Crystal; Space group; System; Theory; Magnetization M [μB per atom]; experiment
Fe₃Pd₄Ni₂Si₃; P3̄m1; -; AM05; 0.81; -
FeCoNi; Imm2; ε_biax = +3% in the (001) plane, all other strains zero; DFT (PBE); 1.67; unstrained Fe0.3333Co0.3333Ni0.3333 (alloy, Fm-3m): saturation moment per atom 1.7 μB (5 K, SQUID magnetometry)